Calculated properties

[HSE06 hybrid DFT] LiCrSnO4 (space group Imma): calculated band gap = 4.10 eV
[r2SCAN meta-GGA] Cu2MgSiSeS3 (space group Pmn21): density = 3.81 g/cm³, energy above competing phases = 17 meV/atom, cohesive energy = 3.98 eV/atom
[r2SCAN meta-GGA] Mn3Ni (space group P6_3/mmc): shear modulus = 65 GPa, Young's modulus = 163 GPa
[r2SCAN meta-GGA] Ca2SbF (space group Pmmn): volume = 25.4 Å³ per atom
[r2SCAN meta-GGA] Sr2NbO4 (space group I4/mmm): shear modulus = 69 GPa, Young's modulus = 178 GPa
[r²SCAN+rVV10] SrCu2Ga (space group R-3m): volume = 20.4 Å³ per atom [lab value: volume 20.96 Å³/atom (diffraction)]
[anisotropic Eliashberg theory in r²SCAN] TiNbAs (space group Pnma): superconducting temperature by anisotropic Eliashberg theory in r2SCAN = 0.2 K
[r2SCAN meta-GGA] thortveitite-type Sc2Ge2O7: electronic permittivity by r2SCAN = 3.59
[r2SCAN meta-GGA] MnZnSb (space group P21/m): largest atomic moment = 3.66 μB, magnetisation = 0.00 T, size of the spin polarisation at Fermi level = 0.00 %, lead of parallel spins over the best other order = -20 meV per magnetic atom
[r²SCAN+DMFT at 600 K with a fixed double counting, paramagnetic] Ti3VMo (space group R3m), double counting: fixed, bands: r2scan, kelvin: 600: paramagnet's gap by DMFT = 0.0 eV, mass enhancement by DMFT = 1.22, electronic heat capacity coefficient γ by DMFT, per formula unit = 20.9 mJ/(mol K²), paramagnet's largest lasting local moment along one axis by DMFT = 0.45 μB, largest instantaneous local moment along one axis by DMFT = 1.96 μB
[PBEsol+DMFT at 600 K with a fixed double counting] Mn2ZnGa (space group P4/mmm): magnetic ions' share of the states at the poorer edge of the gap by DMFT, taken as 0 if there is no gap or a wide band sets it = 0.00 %
[a photovoltaic cell's simulation (drift-diffusion, with HSE06's gap and AMSET on r²SCAN's bands)] ScAsTe (space group Pnma), light: sun, lifetime: 10, gap: HSE06, bands: semilocal: cell efficiency in sunlight = 0.5 %, open-circuit voltage in sunlight = 0.03 V, short-circuit current per watt in sunlight = 540 mA/W, fill factor in sunlight = 30 %
[r2SCAN meta-GGA] Co2TaAl (space group Fm-3m): bulk modulus = 215 GPa
[r2SCAN meta-GGA] V5Ge3 (space group I4/mcm): density = 7.08 g/cm³, cohesive energy = 4.78 eV/atom, states at Fermi level = 0.35 per eV per atom
[r2SCAN meta-GGA] Fe2MoAl(1 1 0) surface (space group Fm-3m): work function = 4.72 eV
[r2SCAN meta-GGA] CoGeAs (space group P2_1/c): shear modulus = 75 GPa, Young's modulus = 189 GPa
[r2SCAN meta-GGA] Ti2NbSi(1 0 0) surface (space group P4_2/n): surface energy = 2.38 J/m²
[r²SCAN+U] FeTiO3 (space group Cc): bulk modulus = 178 GPa [lab value: FeTiO3 (R-3): bulk modulus 177 GPa (high-pressure X-ray diffraction)]
[r²SCAN+U] NaGdTi2O6 (space group Pmn2_1): density = 5.55 g/cm³, energy above competing phases = 26 meV/atom
[a fit to the RPA's screening (on r²SCAN's bands)] Rb2Se2O5 (space group P1): inverse range of the screening = 1.28 Å⁻¹
[r²SCAN+U] Mg3Ni3MnO8 (space group R-3m): energy of formation = -2.11 eV per atom
[HSE06 hybrid DFT] NaAlPH (space group P3m1): calculated least direct gap = 3.86 eV
[the RPA on the bulk modulus (on r²SCAN's orbitals)] Li4SrAs2 (space group R-3m): bulk modulus by the RPA = 40.8 GPa
[r2SCAN meta-GGA] Cr3Mn3Ni16Si7(11-20) surface (space group R3m): surface energy = 2.09 J/m²
[r2SCAN meta-GGA] Ni3AlO6 (space group P-3m1) (remark: the magnetic order is undecided): net moment = 0.30 μB per atom
[r²SCAN+rVV10] Zn3BeTe4 (space group P-43m): calculated band gap = 2.29 eV
[r²SCAN+rVV10] MgZnTeSe (space group R3m): net moment = 0.00 μB per atom
[diffusion Monte Carlo on cohesion (with LDA's fixed nodes)] monoclinic Y2O3 (space group C2/m): cohesive energy by diffusion Monte Carlo = 7.29 eV per atom [lab value: Y2O3 (cubic, Ia-3): cohesive energy 7.27 eV per atom (atomization enthalpy at 298 K, thermochemical cycle)]
[r2SCAN meta-GGA] LaPd2Ga2(1 0 0) surface (space group P4/nmm): work function = 3.91 eV
[r2SCAN meta-GGA] Fe4Ni15Rh(1 0 2) surface (space group P4/mmm): surface energy = 2.71 J/m²
[r2SCAN meta-GGA] Ti2CAs (space group P63/mmc): bulk modulus = 182 GPa
[r²SCAN+rVV10] GaAlTe3(0 1 0) surface (space group Cc): ionization potential = 5.16 eV